Formula & Symmetry & Case & experimental value & Functional & Remark & Result \\
\hline
La6IrO12 & R-3 & - & - & PBEsol+SOC & - & maximum local spin moment 1.297 Bohr magnetons; magnitude of the largest atomic orbital magnetic moment 0.117 Bohr magnetons \\
Br2 Cl4 Mn1 Rb2 & I4/mmm & cell parameters taken from K2MnCl4Br2 & - & RS-DDH & - & maximum local spin moment 3.304 Bohr magnetons \\
Fe1 O2 & P4_2nm & uniaxial [100] strain of -0.8% & - & mTASK & - & maximum local spin moment 3.398 Bohr magnetons \\
Ag2 Ge1 Ni1 S4 & I-4 & - & - & r2SCAN+rVV10 & - & maximum local spin moment 1.238 Bohr magnetons \\
Br4 Hg1 V1 & C2/m & - & - & r2SCAN+rVV10 & not the ground state & maximum local spin moment 2.631 Bohr magnetons \\
Co1 K1 O2 & P4/nmm & (001) in-plane biaxial strain of -2% & - & r2SCAN meta-GGA & not the ground state & maximum local spin moment 2.811 Bohr magnetons; E_strain 7.031 meV/atom; average in-plane normal stress (+ tensile, − compressive) -3.978 GPa \\
CaNi4O8 & R-3m & -0.5% uniaxial strain along [0001] & - & r2SCAN meta-GGA & - & maximum local spin moment 1.686 Bohr magnetons; E_strain 0.116 meV/atom; stress along the uniaxial loading direction (positive for tension) -0.614 GPa \\
CsOsF6 & R-3m & +2.4% shear strain between [1-100] and [11-20] & - & HSE06 hybrid DFT & - & maximum local spin moment 1.727 Bohr magnetons; E_strain 0.233 meV/atom; τ_shear 0.158 GPa \\
LiRuP2O6 & R3 & - & - & r2SCAN meta-GGA & - & maximum local spin moment 0.659 Bohr magnetons \\
Cu1 O2 S1 Si1 & Pmc2_1 & at 4 GPa & - & r2SCAN+D3(BJ) & doubtful: the k-mesh, or the interpolation on it, may be too coarse & maximum local spin moment 0.269 Bohr magnetons \\
La2Mn2O3Te2 & I4/mmm & -2.4% biaxial strain in the (100) plane & - & Hartree-Fock & doubtful: the result may have an error that comes from the set-up or the analysis & maximum local spin moment 4.608 Bohr magnetons \\
CoC2N2S2 & C2/m & at 2 GPa & CoC2N2S2 (C2/m): ordered moment 3.02 μB (for Co, at 1.5 K, by neutron diffraction, on a powder) & SCAN+rVV10 & - & maximum local spin moment 2.526 Bohr magnetons \\
Ge1 Ni2 O4 & Fd-3m & - & ordered moment 2.2 μB (cubic, for Ni, 4.2 K) & r2SCAN meta-GGA & - & maximum local spin moment 1.677 Bohr magnetons \\
Mg2V2I3Br5 & Cm & - & - & DFT-LDA & not the ground state & maximum local spin moment 2.530 Bohr magnetons \\
Cd1 O4 V2 & Fd-3m & - & Cd1 O4 V2 (I41/amd): ordered moment 1.19 μB (powder, for V) & WC & not the ground state & maximum local spin moment 1.508 Bohr magnetons \\
Hf2SnVO8 & Cmm2 & - & - & LAK & - & maximum local spin moment 1.003 Bohr magnetons \\